Crystal & Symmetry & Theory & Remark & Mean atomic volume [Å3/atom] & observed \\
\hline
AcSrO$_{2}$I & I4mm & DFT (r2SCAN) & - & 25.8 & - \\
AlCu$_{3}$ & P6$_{3}$/mmc & DFT (PBEsol) & - & 12.1 & - \\
Ti5Fe4Rh & P4/mmm & SevenNet-0 (machine-learned potential) & - & 13.4 & - \\
Ni$_{6}$Ti$_{5}$Mg & Immm & DFT (PBEsol) & - & 13.3 & - \\
Sn$_{4}$Pd & Ccce & DFT (r2SCAN) & - & 24.2 & volume = 23.55 Å³/atom (diffraction) \\
Sn$_{3}$InAl$_{4}$Cu$_{4}$Sc$_{4}$ & Immm & DFT (r2SCAN) & - & 17.8 & - \\
ZnFeZr$_{2}$ & Cmmm & SevenNet-0 (machine-learned potential) & - & 17.1 & - \\
Pt$_{5}$Fe$_{4}$Nb & P4/mmm & DFT (r2SCAN) & - & 14.4 & - \\
ZrHfCN & P3m1 & DFT (PBEsol) & - & 12.1 & - \\
Ti3AlIr4Co16 & P-43m & DFT (r2SCAN) & doubtful & 12.1 & - \\
Te$_{4}$O$_{4}$Se$_{3}$S & Cm & HSE06+D3 & - & 21.0 & - \\
RhCoTe$_{2}$Br$_{2}$ & Pm & LDA+U & - & 23.0 & - \\
BiMg$_{2}$Ba$_{2}$SbH$_{2}$ & P2$_{1}$/m & rSCAN & - & 26.2 & - \\
Sc3Se & Cmcm & DFT (PBEsol) & - & 20.5 & - \\
ZrHf$_{5}$O$_{6}$ & P$\bar{6}$ & DFT (r2SCAN) & - & 12.5 & - \\
NiZrSi$_{2}$ & Cmcm & DFT (PBEsol) & - & 14.3 & - \\